DFT results

Formula  Symmetry  System  Functional  Remark  Result  experiment
BiInS₃  P2₁/m  (010) biaxial strain, ε_∥ = +1.6%, ε_⊥ = 0  r²SCAN+D4+SOC  -  computed smallest direct gap 1.209 eV  BiInS3 (Pnma): band gap 1.3 eV (film, 500 nm, optical absorption)
CsLiI2  P4/nmm  -3% uniaxial strain along [001]  mBJ  -  computed smallest direct gap 5.151 eV  -
TiRhAs  F-43m  +1% uniaxial strain along [111]  hybrid DFT (HSE06)  -  computed smallest direct gap 2.440 eV; energy relative to the unstrained cell 0.932 meV/atom; uniaxial stress, positive in tension 2.142 GPa  -
Hg₃ZnS₃Se  P3m1  in the Cd₃ZnS₃Se lattice  M06-SX  -  computed smallest direct gap 0.694 eV  -
Al₃As₂Sb  P3m1  (0001) biaxial strain, ε_∥ = +2%, ε_⊥ = 0  DFT (r2SCAN)  -  computed smallest direct gap 1.017 eV  -
In₃P₂As  P3m1  -  B3PW91  -  computed smallest direct gap 1.184 eV  -
SnSi₅  P3m1  +3% equibiaxial strain in (0001)  B3PW91  -  computed smallest direct gap 1.240 eV  -
CBiO3  R-3m  -  r²SCAN+D3(BJ)-ATM  -  computed smallest direct gap 2.194 eV  -
zinc-blende CdS  -  +2.4% axial strain in the [111] direction  DD-r²SCANH  -  computed smallest direct gap 2.532 eV  unstrained CdS (zincblende, F-43m): band gap 2.4 eV (300 K, direct)
AlP  P42/mnm  +0.5% biaxial strain in the (100) plane  RS-DDH  -  computed smallest direct gap 2.526 eV  unstrained AlP (F-43m): smallest direct gap 3.56 eV (300 K)
MgSc₂Se₄  I4̄2m  -  hybrid DFT (HSE06)  -  computed smallest direct gap 3.142 eV  MgSc2Se4 (Fd-3m): optical gap 2.3 eV (a weak edge, below a stronger one near 2.8 eV, at 295 K, from a Tauc plot of absorption, on a powder)
SrF2  Pnnm  -  hybrid DFT (HSE06)  -  computed smallest direct gap 8.487 eV  -
anti-ReO3 Cu₃N  -  -1.5% axial strain in the [111] direction  OFR2  doubtful: the gap is so narrow that the bands may be crossed or inverted  computed smallest direct gap 0.581 eV  Cu3N (cubic anti-ReO3, Pm-3m): smallest direct gap 1.68 eV (film, 300 K, FTIR transmission and reflection)
Al₄P₃N  R3m  -  hybrid DFT (HSE06)  -  computed smallest direct gap 1.219 eV; hole mass (harmonic mean over directions) 0.390 m_e  -
CaCdO₂  P4/mmm  -  DFT-LDA  -  computed smallest direct gap 1.336 eV  Cd0.5Ca0.5O (alloy, Fm-3m): optical gap 2.83 eV
ordered Ge₀.₂₅Si₀.₇₅O₂  Pmmm  -  DFT (PBEsol)  -  computed smallest direct gap 3.892 eV  -